DFT results

According to HSE, dicobalt nitride (Co<sub>2</sub>N) (Pbcn) has an average volume per atom of 8.7 A^3/atom. Experimentally, Co2N (Pnnm) has a volume of 9.52 Å³/atom (diffraction). At the r²SCAN level, LaNiO<sub>3</sub> (R-3c) ((0001) biaxial strain, ε = +1.5%) shows an average volume per atom of 11.3 A^3/atom. Experiment gives unstrained LaNiO3 (R-3c) a volume of 11.25 Å³/atom (diffraction). At the r²SCAN level, AgCu<sub>3</sub> (C2/m) ((001) biaxial strain, ε = +1.2%) shows an average volume per atom of 13.1 A^3/atom. According to HSE06+D3(BJ), C4H6Se (C2/c) has an average volume per atom of 11.1 A^3/atom. At the r2SCAN+D3(BJ) level, ruthenium(VIII) oxide (RuO<sub>4</sub>) (C2/c) (at 3 gigapascals) shows an average volume per atom of 12.9 A^3/atom. According to GGA-PBEsol, BaRuF<sub>6</sub> (R-3m) has an average volume per atom of 14.3 A^3/atom. According to r2SCAN+rVV10, LuFe<sub>2</sub>CoC (P4/mmm) has an average volume per atom of 12.4 A^3/atom. At the GGA-PBEsol level, Sc<sub>4</sub>PtNi<sub>2</sub>In (R-3m) shows an average volume per atom of 17.4 A^3/atom. According to SevenNet-l3i5 (machine-learned potential), Lu<sub>3</sub>SbO<sub>3</sub> (C2/m) has an average volume per atom of 17.5 A^3/atom. According to GGA-PBEsol, Nb<sub>2</sub>CoAl<sub>3</sub> (R-3m) has an average volume per atom of 14.5 A^3/atom. At the GGA-PBEsol level, WSi<sub>3</sub>C<sub>4</sub> (R3m) shows an average volume per atom of 10.9 A^3/atom. According to r²SCAN, Mg<sub>4</sub>Zn<sub>3</sub>O<sub>7</sub> (R-3m) ((0001) biaxial strain, ε = -2%) has an average volume per atom of 9.2 A^3/atom. At the r²SCAN level, K<sub>3</sub>Li<sub>2</sub>Nb<sub>5</sub>O<sub>15</sub> (P4/mbm) shows an average volume per atom of 12.8 A^3/atom. At the rev-vdW-DF2 level, WSSe (Cm) shows an average volume per atom of 19.4 A^3/atom. At the r²SCAN level, TaW<sub>4</sub>Cr<sub>4</sub> (I4/mmm) (at 6 gigapascals) shows an average volume per atom of 13.9 A^3/atom. According to HSE, IrCo<sub>2</sub>Cu<sub>2</sub>Al (Imm2) (remark: doubtful) has an average volume per atom of 13.0 A^3/atom. At the LDA level, InGaSTe (P3m1) shows an average volume per atom of 27.2 A^3/atom. At the PET-OMAD-S (machine-learned potential) level, PtHg<sub>4</sub>Cu<sub>3</sub> (Pmmm) shows an average volume per atom of 16.1 A^3/atom. According to PET-OMAD-S (machine-learned potential), Ti2CoPd2Si4 (P-3m1) (+1.6% uniaxial strain along [11-20]) has an average volume per atom of 15.4 A^3/atom. At the GGA-PBEsol level, Sc<sub>6</sub>MgZnO<sub>2</sub> (Fm-3m) ((110) biaxial strain, ε = -0.8%) shows an average volume per atom of 16.6 A^3/atom. At the r²SCAN level, La<sub>4</sub>In<sub>5</sub>O<sub>13</sub> (Pbam) shows an average volume per atom of 14.2 A^3/atom. At the r²SCAN level, ZrV2WN2 (P4mm) shows an average volume per atom of 11.9 A^3/atom. At the GGA-PBEsol level, La<sub>2</sub>ScInO<sub>6</sub> (P2<sub>1</sub>/c) (at 6 gigapascals) shows an average volume per atom of 13.0 A^3/atom. According to GGA-PBEsol, ordered WGe<sub>0.75</sub>Si<sub>1.25</sub> (Cm) ((010) biaxial strain, ε = +1.2%) has an average volume per atom of 14.3 A^3/atom.